| formula | symmetry | case | theory | remark | atomic volume [Å³ per atom] | expt. |
|---|---|---|---|---|---|---|
| ordered HfGe$_{0.5}$Si$_{0.5}$O$_4$ | No. 35 | - | DFT-PBEsol | - | 10 | - |
| NiPdCo$_5$ | No. 8 | ε$_{biax}$ = +1% in the (001) plane | MACE-MPA-0 (machine-learned potential) | - | 12 | - |
| ordered Sn$_{0.3125}$Ge$_{0.3125}$Si$_{0.375}$ | No. 8 | ε$_{biax}$ = +1.5% in the (001) plane | PET-OMat-S (machine-learned potential) | - | 27 | - |
| ErGa2 | P6/mmm | - | DFT-r2SCAN | doubtful: it relaxed to a cell whose proportions differ from the given one's by over 8% | 21 | volume = 20.26 Å³/atom (diffraction) |
| Ta2C | Fd-3m | - | DFT-PBEsol | - | 14 | Ta2C (P-3m1): volume = 13.77 Å³/atom (293 K, diffraction) |
| CoFeBa$_2$O$_6$ | No. 225 | - | PET-OMat-S (machine-learned potential) | - | 13 | - |
| wurtzite gallium monoarsenide | No. 186 | - | DFT (LDA) | - | 23 | GaAs (F-43m): volume = 22.59 Å³/atom (diffraction) |
| PdNi | No. 166 | - | SevenNet-0 (machine-learned potential) | - | 13 | - |
| Pb$_2$ScAsO$_6$ | No. 225 | - | DFT-PBE | - | 13 | - |
| rock salt lanthanum monoantimonide | No. 225 | - | TPSS | - | 35 | volume = 34.17 Å³/atom (diffraction) |
| ordered Mg$_{0.5}$Cd$_{0.5}$S | No. 160 | ε$_{biax}$ = +2% in the (0001) plane | PET-OMat-S (machine-learned potential) | - | 25 | - |
| In$_4$Cu$_3$ | No. 139 | - | PET-OMat-S (machine-learned potential) | - | 20 | - |
| Co$_5$Pd | No. 187 | - | DFT-PBE | - | 12 | - |
| ordered Mg$_{0.6}$Zn$_{0.4}$O | No. 12 | under uniaxial strain of -1.5% in the [001] direction | SevenNet-l3i5 (machine-learned potential) | - | 10 | - |
| indium(II) selenide | No. 160 | - | PBE+D3(BJ) | - | 29 | - |
| 2H-tungsten(IV) selenide | - | under uniaxial strain of -4.5% in the [0001] direction | PBE+D3(BJ) | - | 19 | unstrained WSe2 (P63/mmc): volume = 20.15 Å³/atom (diffraction) |
| MoPtNiAl3 | Amm2 | +1.2% uniaxial strain along [100] | DFT-r2SCAN | - | 14 | - |
| Ge | Cmcm | - | DFT-r2SCAN | - | 25 | Ge (Fd-3m): volume = 22.63 Å³/atom (diffraction) |
| Al$_2$GaPAs$_2$ | No. 119 | under 2 GPa pressure | TPSS | - | 22 | - |
| Sn$_4$Cu | No. 68 | ε$_{biax}$ = +1% in the (001) plane | DFT-PBE | - | 25 | - |
| ordered Mg$_{0.25}$Cd$_{0.5}$Zn$_{0.25}$S | No. 156 | under uniaxial strain of +1.6% in the [11$\bar{2}$0] direction | DFT-PBEsol | - | 23 | - |
| Sn$_4$Ni$_9$Gd | No. 140 | - | PBE+U | - | 15 | - |
| δ-TaN | Fm-3m | - | DFT-PBE | - | 11 | TaN (P6/mmm): volume = 11.31 Å³/atom (diffraction) |
| Pt$_5$Ba | No. 191 | ε$_{biax}$ = -1.5% in the (0001) plane | DFT-PBE | - | 19 | - |